Computed values

According to DFT (PBEsol), PdPtCo2 (space group Pmmm) (+1.5% biaxial strain in the (001) plane) has a net moment of 1.1 μB/atom. According to r2SCAN meta-GGA, NiPS3 (space group C2/m) (remark: not the ground state) has a net moment of 0.4 μB/atom. According to PBE+U, VTiO4 (space group P2_1/m) (-3% uniaxial strain along [010]) has a net moment of 0.2 μB/atom. At the DFT (PBE) level, TlFe3Te3 (space group P6_3/m) shows a net moment of 0.9 μB/atom. According to DFT-LDA, V2LiO4 spinel (-3% uniaxial strain along [001]) has a net moment of 0.3 μB/atom. At the DFT (PBE) level, GaMnNi2 (space group Fm-3m) shows a net moment of 1.0 μB/atom. In the lab, it shows a saturation moment per atom of 1.04 μB. According to DFT (PBE), kesterite SnNiCu2S4 has a net moment of 0.1 μB/atom. According to PBE+U, SnCrYO5 (space group P-1) has a net moment of 0.0 μB/atom. According to DFT (PBE), Fe4Ni (space group C2/m) (+3% biaxial strain in the (100) plane, other dimensions held) has a net moment of 2.2 μB/atom. Experiment gives unstrained Fe0.8Ni0.2 (alloy) a saturation moment per atom of 2.22 μB. At the DFT-LDA level, CoAuAg2 (space group Pmm2) (spins alternating (100) planes) shows a net moment of 0.0 μB/atom. According to DFT (PBE), Co3Fe5 (space group Cmmm) (+1.5% biaxial strain in the (001) plane) has a net moment of 2.3 μB/atom. At the DFT (PBE) level, Rh4NiCoS8 (space group F-43m) shows a net moment of 0.1 μB/atom. According to DFT (PBEsol), ordered CoGe0.5Si0.5 (space group P4/mmm) (on the lattice of Ru2GeSi) has a net moment of 0.4 μB/atom. At the r2SCAN meta-GGA level, BaBe2V2O8 (space group P-3m1) shows a net moment of 0.0 μB/atom. At the DFT (PBE) level, Co6FeMn (space group P4/mmm) shows a net moment of 1.4 μB/atom. According to DFT (PBEsol), MnCoP (space group P-62m) has a net moment of 1.0 μB/atom. When MnCoP (Pnma) is measured, the saturation moment per atom is 1.01 μB (powder, magnetization). At the DFT (PBE) level, NiFeMn2 (space group P4/mmm) (-1.5% biaxial strain in the (100) plane) shows a net moment of 1.8 μB/atom. At the DFT (PBEsol) level, FeSrCO2 (space group P4/mmm) (+2.4% biaxial strain in the (100) plane, other dimensions held) shows a net moment of 0.3 μB/atom. According to DFT (PBE), K4CoSb2 (space group C2221) has a net moment of 0.0 μB/atom. At the DFT-LDA level, Al3MnN (space group P4/mmm) shows a net moment of 0.6 μB/atom. According to DFT (PBE), a sheet of CuCoSeTe has a net moment of 0.6 μB/atom. At the HSE06 hybrid DFT level, MnTe (space group Fm-3m) (+1.5% biaxial strain in the (111) plane) (remark: not the ground state; doubtful: the k-mesh, or the interpolation on it, may be too coarse) shows a net moment of 2.5 μB/atom. According to revPBE, FeBiLa2O6 (space group P-6m2) has a net moment of 0.4 μB/atom. According to r2SCAN meta-GGA, Cr2NiO4 (space group Fd-3m) (+4.5% biaxial strain in the (001) plane) has a net moment of 0.6 μB/atom. Experiment gives unstrained Cr2NiO4 (spinel, Fd-3m) a saturation moment per atom of 0.0471 μB. According to DFT (PBEsol), FeMnO3 (space group R3c) (at 3 GPa) has a net moment of 1.4 μB/atom. According to MS2, Pr2O3 (space group P-3m1) (+0.5% uniaxial strain along [0001]) has a net moment of 0.8 μB/atom. According to r2SCAN meta-GGA, TaFePb4O8 (space group Cmmm) has a net moment of 0.4 μB/atom. At the DFT (PBE) level, FeMoAs8 (space group P-31c) shows a net moment of 0.0 μB/atom. According to DFT (PBE), FeAl2O4 (space group Fd-3m) (-2% uniaxial strain along [110]) has a net moment of 0.0 μB/atom. At the PBE+U level, MnMgBa3O6 (space group R-3c) shows a net moment of 0.0 μB/atom. At the DFT (PBEsol) level, ScCrH2 (space group Pmmm) (+2% uniaxial strain along [001]) shows a net moment of 0.5 μB/atom. At the WC level, awaruite (FeNi3) (at 2.5 GPa) shows a net moment of 1.2 μB/atom. When Fe0.25Ni0.75 (Pm-3m) at ambient pressure is measured, the saturation moment per atom is 1.22 μB (single crystal, 300 K, atomically ordered, volume magnetization).